{"compound": "WCaSr2O6", "space_group": "#59", "method": "DFT (r2SCAN)", "heat of formation [eV atom⁻¹]": -3.0}
{"compound": "BaGeN2", "space_group": "#64", "method": "DFT (r2SCAN)", "number of electrons in occupied 5p states per Ba atom": 5.9, "centroid of the occupied Ba 5p PDOS (E_VBM = 0) [eV]": -12.04, "number of electrons in occupied 4s states per Ge atom": 1.0, "centroid of the occupied Ge 4s PDOS (E_VBM = 0) [eV]": -10.43, "number of electrons in occupied 4p states per Ge atom": 1.3, "centroid of the occupied Ge 4p PDOS (E_VBM = 0) [eV]": -3.72}
{"compound": "perovskite RhPrO3", "method": "DFT (r2SCAN)", "heat of formation [eV atom⁻¹]": -2.3, "measured": "formation enthalpy = -1176 kJ/mol, or -2.437 eV per atom (extrapolated from measurements at 875 to 1,325 K, at 298 K, from a solid-state electrochemical cell)"}
{"compound": "ZrInAgSe3", "space_group": "#11", "method": "hybrid DFT (HSE06)", "calculated direct band gap [eV]": 0.85, "calculated Eg^SOC [eV]": 0.77}
{"compound": "Rh6Zr2C", "space_group": "#225", "method": "DFT (r2SCAN)", "4d-projected local density of states at the Fermi level per eV per zirconium atom": 0.10, "4d-projected local density of states at the Fermi level per eV per rhodium atom": 0.99, "2p-projected local density of states at the Fermi level per eV per carbon atom": 0.090}
{"compound": "PuRb2Cs3F9", "space_group": "#164", "method": "r²SCAN+U", "magnetisation μ0M [T]": 0.12}
{"compound": "HfMoGa", "space_group": "Imma", "method": "DFT (r2SCAN)", "abs(CQ) for Mo [MHz]": 1.88, "highest nuclear quadrupole resonance frequency of molybdenum [MHz]": 0.546, "Vzz(Ga) [×10²¹ V/m²]": 10.7, "EFG asymmetry (Ga)": 0.72, "abs(CQ) for Ga [MHz]": 44.2, "highest nuclear quadrupole resonance frequency of gallium [MHz]": 23.9}
{"compound": "TbGdCs2Te4", "space_group": "#164", "method": "hybrid DFT (HSE06)", "remark": "4f levels left out", "calculated electronic band gap [eV]": 1.9}
{"compound": "Al2K2As2O7", "space_group": "#164", "method": "DFT (r2SCAN)", "abs(CQ) for Al [MHz]": 5.00, "highest nuclear quadrupole resonance frequency of aluminum [MHz]": 1.50, "Vzz(As) [×10²¹ V/m²]": -25.6, "EFG asymmetry (As)": 0.00, "abs(CQ) for As [MHz]": 192, "highest nuclear quadrupole resonance frequency of arsenic [MHz]": 96.2}
{"compound": "Au3SrBa", "space_group": "#63", "method": "DFT (r2SCAN)", "hyperbolic bandwidth [eV]": 0.00, "absorptive part ε2 of the interband dielectric function averaged from 800 to 2500 nm": 20}
{"compound": "Ga5Pd2La", "space_group": "#71", "method": "DFT (r2SCAN)", "g(EF) [per eV per atom]": 0.29}
{"compound": "SOF9As", "space_group": "#62", "method": "r²SCAN+rVV10", "electron effective mass for density of states calculations [mₑ]": 0.99, "effective density of states for electrons at T = 300 K [cm^-3]": 2.5e+19, "energy of the next conduction band above the lowest one [eV]": 0.46, "hole eff. mass [mₑ]": 24, "valence-band density-of-states effective mass [mₑ]": 25, "valence band effective density of states Nv at 300 K [cm^-3]": 3.2e+21}